DFT results

## MnBC (space group P-6m2)
MACE-MPA-0 (machine-learned potential) results
isotropic shear modulus μ (Hill approximation): 119.8 GPa
VRH Young's modulus: 307.2 GPa
elastic stiffness coefficient c11: 547.7 GPa
elastic stiffness coefficient c12: 172.6 GPa
elastic stiffness coefficient c13: 73.94 GPa
elastic stiffness coefficient c33: 419.1 GPa

## rhombohedral vanadium sesquioxide, uniaxial strain ε = +1% along [11̄00]
DFT-PBE results
volume per atom: 9.9 A^3/atom
observed: unstrained V2O3 (R-3c): volume 9.91 Å³/atom (diffraction)

## TaAlPb₂O₆ (space group P4/mmm), +1% (001) biaxial strain, out-of-plane dimension fixed
DFT-PBEsol results
remark: doubtful
electron effective mass m*: 0.44 m_e

## LiAu2As2 (space group I4/mmm)
DFT-PBE results
near-Fermi-level density of states (DOS, window half-width ≈ 0.2 eV): 0.236 states/eV per atom

## InScYN₃ (space group P3m1)
DFT-PBEsol results
volume per atom: 12.6 A^3/atom

## Ti₂HfPb₃O₉ (space group Cmmm)
r2SCAN+rVV10 results
computed direct band gap: 2.490 eV

## orthorhombic tridymite (SiO2) (space group C2221), +1.2% uniaxial strain along [100]
DFT (LDA) results
volume per atom: 13.4 A^3/atom
observed: unstrained SiO2 (C2221): volume 15.08 Å³/atom (diffraction)

## ordered W₀.₅Mo₀.₅S₂ (space group R3m)
DFT-r2SCAN results
orientationally averaged effective hole mass (harmonic average): 0.630 m_e

## SnTiBa₂O₆ (space group Fm3̄m), under 6 GPa pressure
rVV10 results
volume per atom: 13.4 A^3/atom

## ordered Hf₀.₅Zr₁.₅CN (space group Cm), (001) biaxial strain, ε = -4.5%
rSCAN results
computed energy band gap: 0.00 eV

## HfTiO4 (space group Pc), -1.5% uniaxial strain along [001]
DFT-HSE06 results
computed energy band gap: 4.89 eV
observed: HfTiO4 (orthorhombic, Pbcn): optical gap 3.42 eV (film, annealed, indirect allowed transition, XPS Hf:Ti 0.38:0.62, optical absorption)

## InLiCs₂Cl₆ (space group P4/mmm), (001) biaxial strain, ε = +0.8%
MACE-MPA-0 (machine-learned potential) results
energy difference ΔE with respect to the unstrained lattice: 0.500 meV per atom
mean in-plane stress (negative in compression): 0.309 GPa

## ordered Ta₁.₅Nb₁.₅CS₂ (space group P3̄m1)
MACE-MPA-0 (machine-learned potential) results
remark: without LO-TO splitting
highest phonon wavenumber at q = 0 (without LO–TO splitting): 571 1/cm

## ZnAg (space group P4/mmm)
PET-OMat-S (machine-learned potential) results
remark: doubtful: it relaxed to a cell whose proportions differ from the given one's by over 8%
volume per atom: 16.1 A^3/atom
observed: ZnAg (Pm-3m): volume 15.72 Å³/atom (diffraction)

## spinel Al₂HgS₄
DFT-PBEsol results
formation energy: -0.88 eV/atom

## tin disulfide (space group I4̄2d)
PBE+D3(BJ) results
unit cell dimension a: 5.504 Å
c lattice constant: 10.48 Å
theoretical density: 3.825 g/cm3
mean nearest-neighbour (NN) spacing: 2.422 Å
shortest Sn nearest-neighbor distance: 2.422 Å
observed: SnS2 (α): density 4.5 g/cm³

## Sn₃HfO₈ (space group I4̄2m), under 10 GPa pressure
PET-MAD-S 1.6 (machine-learned potential) results
volume per atom: 10.8 A^3/atom

## ordered Cu₂Sb₀.₅As₀.₅ (space group P4mm)
DFT-PBE results
formation energy: 0.04 eV/atom

## AuMn₃La₂Si₄ (space group P4̄m2), (001) biaxial strain, ε = +0.5%
DFT (LDA) results
unit cell dimension a: 4.074 Å
c lattice constant: 10.11 Å
theoretical density: 7.443 g/cm3
mean nearest-neighbour (NN) spacing: 2.542 Å
minimum first-shell coordination distance d_min of Si: 2.329 Å
longest Si–X distance (X = first-shell neighbor): 2.557 Å

## indium monosulfide, 2D form, both in-plane lattice constants changed by +2.4%
DFT-PBEsol results
energy difference ΔE with respect to the unstrained lattice: 7.619 meV per atom
mean in-plane 2D stress (positive = tensile): 1.795 N/m

## VYO₃ (space group Pm3̄m)
DFT-r2SCAN results
remark: not the ground state; doubtful
formation energy: -3.01 eV/atom

## GaTlSTe (space group Fmmm)
optB88-vdW results
volume per atom: 28.0 A^3/atom

## Co₄GeBi (space group P6̄m2)
SevenNet-0 (machine-learned potential) results
volume per atom: 13.7 A^3/atom

## ordered GaSb₀.₂₅As₀.₇₅ (space group P4̄3m), at the lattice parameters of In₄SbAs₃
PET-OMAD-S (machine-learned potential) results
softest optical mode frequency at q = 0 (negative if unstable): 77.81 1/cm

## cubic tin telluride
DFT (LDA) results
longitudinal sound velocity vl (polycrystalline): 3.747 km s⁻¹
transverse sound velocity vt of the polycrystalline aggregate: 2.243 km s⁻¹
Debye characteristic temperature from elastic data: 236.4 K
observed: longitudinal speed of sound 3.23 km/s (298 K), transverse speed of sound 1750 m/s, or 1.75 km/s (ultrasonic pulse echo), Debye temperature 140 K (cubic)

## VCoSi (space group Pnma), +3% biaxial strain in the (001) plane
DFT-PBEsol results
remark: doubtful: the average over energy may be far from the value at the Fermi level itself, and can even change the other way
near-Fermi-level density of states (DOS, window half-width ≈ 0.4 eV): 0.796 states/eV per atom

## Pt₃Zn₃SiSn (space group Amm2)
PET-OMAD-S (machine-learned potential) results
volume per atom: 15.2 A^3/atom

## ordered PbZr₀.₅Ti₀.₅O₃ (space group Pmm2)
PET-OMat-S (machine-learned potential) results
volume per atom: 14.3 A^3/atom

## TaLaP₂Br₂ (space group R3̄m), at the lattice parameters of LaTaP₂Cl₂
DFT-HSE06 results
computed direct band gap: 0.217 eV

## ordered TiSi₀.₅Ge₀.₅ (space group Pmma)
SCAN results
near-Fermi-level density of states (DOS, window half-width ≈ 0.2 eV): 0.398 states/eV per atom

## W2Se3S (space group Cm), -3% biaxial strain in the (100) plane
r2SCAN+rVV10 results
volume per atom: 19.3 A^3/atom

## beta-silver telluride, (010) biaxial strain, ε = +0.8%
PET-OMat-S (machine-learned potential) results
energy difference ΔE with respect to the unstrained lattice: 0.793 meV per atom
mean in-plane stress (negative in compression): 0.651 GPa